HfZrSn2S8 (space group C2/m), biaxial ε∥ = -1.2%, (001) plane by DFT-r2SCAN → me* 0.45 m0
Zr2CoNiPb2 (space group P-4m2) by DFT-HSE06 → heat of formation -0.38 eV per atom
Ta4RhAl (space group I422) by DFT-PBEsol → softest optical mode frequency at q = 0 (negative if unstable) 66.57 1/cm
C4H5NO4Se (space group P-1) by rVV10 → heat of formation -0.33 eV per atom
FeCoPtPd (space group Pmmm) by MACE-MPA-0 (machine-learned potential) (remark: without LO-TO splitting) → highest Γ-point phonon frequency 200 1/cm
BeAg2F4 (space group I-42m) by DFT-HSE06 → calculated lowest direct band-gap energy E_dir 3.328 eV, median optical transition energy E_med 12.14 eV
YScGa2N4 (space group R3m), in the YScIn2N4 lattice by DFT-r2SCAN (remark: doubtful: a control may not isolate what it is meant to, or may not be quite as described) → calculated energy gap 0.93 eV
Na2N2F (space group C2/m) by DFT-r2SCAN → heat of formation -1.24 eV per atom
Ru2NiAl4 (space group R-3m) by DFT-r2SCAN → elastic stiffness constant C33 215.9 GPa, elastic stiffness constant C44 52.87 GPa, Poisson's ratio (Voigt–Reuss–Hill average) 0.333, longitudinal sound velocity vl (polycrystalline) 6.351 km/s, aggregate shear-wave velocity VS 3.177 km/s, Debye temperature from elastic constants 438.5 K
GaAl2BP4 (space group Imm2) by DFT-PBEsol → atomic volume 18.0 Å³ per atom
BaMg2Pd (space group Cmcm) by PET-OMat-S (machine-learned potential) → bulk elastic modulus 33 GPa
YNi2B2C (yttrium nickel borocarbide) (space group I4/mmm), under +3% shear between [001] and [100] by revTPSS → calculated energy gap 0.00 eV; vs lab value: unstrained YNi2B2C (I4/mmm): band gap 0 eV (a metal, no gap)
Mn2CoSi (space group I4/mmm) by MGGAC (remark: doubtful) → net magnetization 0.75 μB/atom
Hf3Mo2C2N3 (space group R3m) by DFT-PBEsol → electronic DOS in a window of about ±0.2 eV centered on the Fermi energy 0.442 states/eV per atom
face-centered cubic Rn by DFT-PBEsol → hole conductivity effective mass (directional harmonic mean) 1.554 m0
Pd3Al (space group P63/mmc) by r2SCAN+rVV10 → heat of formation -0.61 eV per atom
Nb4ZrFe5 (space group P4/mmm), at 6 GPa by DFT-r2SCAN → aggregate shear-wave velocity VS 2.812 km/s, Debye temperature from elastic constants 386.0 K
Ru5Ni2Si2Ge2 (space group P3m1) by mBEEF (remark: doubtful: it includes the strain energy of another functional's geometry) → heat of formation -0.26 eV per atom
TiNb5NiPt (space group Pmm2) by SevenNet-0 (machine-learned potential) → bulk elastic modulus 183 GPa
CaNiO2 (space group P4/mmm) by WC → electronic DOS in a window of about ±0.2 eV centered on the Fermi energy 0.579 states/eV per atom, Fermi velocity averaged over the Fermi surface 2.437 10⁵ m/s, spin polarisation near the Fermi level -50.24 %, largest local magnetic moment (spin contribution) 0.326 μB
Mn2Au10AlIn (space group I4/mmm), collinear AFM, moments changing sign from one (101) plane to the next by DFT (LDA) → net magnetization 0.00 μB/atom
In3Ga4Sb3As4 (space group R3m), -3% biaxial strain in the (10-10) plane by DFT-r2SCAN → relative change in the (10-10) interplanar spacing 2.225 %
Ti2Sn2S7Se (space group P3m1) by HISS → calculated lowest direct band-gap energy E_dir 1.147 eV
SnPbGe4Si10 (space group Amm2), biaxial ε∥ = +0.75%, (010) plane by DFT-r2SCAN → hole conductivity effective mass (directional harmonic mean) 0.156 m0, ΔE vs. the undeformed cell 1.363 meV atom⁻¹, mean in-plane normal stress in the tension-positive convention 1.352 GPa
Ir2CuAl (space group P4/mmm) by vdW-DF-C09 → Debye temperature from elastic constants 388.1 K
Pb7STe6 (space group C2/m) by SevenNet-0 (machine-learned potential) (remark: without LO-TO splitting) → highest Γ-point phonon frequency 149 1/cm
Au2SnSb (space group P4/mmm), +1.6% uniaxial deformation along [110], cell otherwise fixed by DFT (LDA) → electronic DOS in a window of about ±0.2 eV centered on the Fermi energy 0.455 states/eV per atom, Fermi velocity averaged over the Fermi surface 11.13 10⁵ m/s
YLuBi (space group P4/nmm) by PET-OMAD-S (machine-learned potential) → bulk elastic modulus 57 GPa
Mn6BSi2 (space group P-62m), no spin by r2SCAN-L → electronic DOS in a window of about ±0.2 eV centered on the Fermi energy 1.774 states/eV per atom
open-framework silicon (Si24) by GFN1-xTB (tight binding) → hole conductivity effective mass (directional harmonic mean) 0.451 m0; vs lab value: Si (Fd-3m): hole mass 0.54 m_e
FePt3Ni12 (space group P4/mmm) by DFT-r2SCAN → electronic DOS in a window of about ±0.4 eV centered on the Fermi energy 1.008 states/eV per atom, spin polarisation near the Fermi level -67.82 %, largest local magnetic moment (spin contribution) 3.113 μB
CoCu2 (space group P21/m) by DFT-r2SCAN (remark: not the ground state) → electronic DOS in a window of about ±0.4 eV centered on the Fermi energy 0.641 states/eV per atom, largest local magnetic moment (spin contribution) 1.752 μB